Within MACE-MPA-0 (machine-learned potential), tetragonal Mn2Au in I4/mmm (remark: not the ground state) is found to have a volume per atom of 15.2 Å3/atom. When Mn2Au (I4/mmm) is measured, the volume is 15.76 Å³/atom (diffraction). monoclinic PdCrO2 in C2/m (-3% uniaxial strain along [010]) was studied in MACE-MPA-0 (machine-learned potential), where its volume per atom equals 11.9 Å3/atom. Within PBE, orthorhombic In3AlN2Sb2 in Cmm2 (at 2 GPa) is found to have a volume per atom of 22.1 Å3/atom. cubic BaTiO3 (at 4 GPa, started as I4/mcm) was studied in SevenNet-0 (machine-learned potential), where its volume per atom equals 12.8 Å3/atom. Experimentally, BaTiO3 (Pm-3m) at ambient pressure has a volume of 13.14 Å³/atom (298 K, diffraction). Within PBEsol, tetragonal Pb3ZrHf2O9 in P4mm is found to have a volume per atom of 14.2 Å3/atom. karrooite (MgTi2O5) was studied in PBE, where its volume per atom equals 11.6 Å3/atom. When MgTi2O5 (Cmcm) is measured, the volume is 11.37 Å³/atom (diffraction). Within PBEsol, NaCuSe in P4/nmm (+2.4% uniaxial strain along [110]) is found to have a volume per atom of 18.5 Å3/atom. In the lab, unstrained NaCuSe (P4/nmm) shows a volume of 19.11 Å³/atom (diffraction). chalcopyrite CuGaS2 was studied in PBE, where its volume per atom equals 19.2 Å3/atom. In experiments on it, the volume is 18.72 Å³/atom (diffraction). orthorhombic LiLaCdP2 in Pmmm was studied in PBE, where its volume per atom equals 20.3 Å3/atom. Within revPBE, tetragonal LiAl in P4/mmm is found to have a volume per atom of 16.1 Å3/atom. Within EAM (force field), CoCu2Al2 in Imm2 (remark: doubtful: it relaxed to a cell whose proportions differ from the given one's by over 8%) is found to have a volume per atom of 13.7 Å3/atom. Within PBE+D3(BJ), cubic HgSO4 in F-43m is found to have a volume per atom of 25.9 Å3/atom. In experiments on HgSO4 (Pmn21), the volume is 12.59 Å³/atom (diffraction). Within GFN1-xTB (tight binding), LiMo3S6 in P-3m1 (at 4.5 GPa) is found to have a volume per atom of 15.2 Å3/atom. cubic AlN in F-43m was studied in r²SCAN, where its volume per atom equals 10.5 Å3/atom. As measured, AlN (P63mc) has a volume of 10.43 Å³/atom (diffraction). Within PBE, VPtNi in Imm2 (+1% uniaxial strain along [100]) is found to have a volume per atom of 13.2 Å3/atom. Within RPBE, cubic WSe3 in Pm-3m is found to have a volume per atom of 31.7 Å3/atom. Within PBEsol, trigonal Sr2TiMoTe6 in P-3m1 is found to have a volume per atom of 28.9 Å3/atom. trigonal TaNbN2 in P3m1 (+1% uniaxial strain along [11-20]) was studied in rSCAN, where its volume per atom equals 10.7 Å3/atom. Within r²SCAN, tetragonal MgGaAlSe4 in I-4 is found to have a volume per atom of 25.6 Å3/atom. rhombohedral In4AlP5 in R3m was studied in MACE-MPA-0 (machine-learned potential), where its volume per atom equals 25.4 Å3/atom. CrTiCN in Cm (+2.4% uniaxial strain along [010]) was studied in PBE, where its volume per atom equals 9.4 Å3/atom. tetragonal Sr2ZrTiO6 in I4/m was studied in PBE, where its volume per atom equals 13.3 Å3/atom. Lu2MnS4 in Fd-3m (+1.5% uniaxial strain along [110]) was studied in PET-OMat-S+D3(BJ) (machine-learned potential), where its volume per atom equals 22.5 Å3/atom. As measured, unstrained Lu2MnS4 (Fd-3m) has a volume of 23.26 Å³/atom (diffraction). hexagonal NbMoS2Se2 in P-6m2 (at 6 GPa) was studied in PBE+D3(BJ), where its volume per atom equals 17.5 Å3/atom.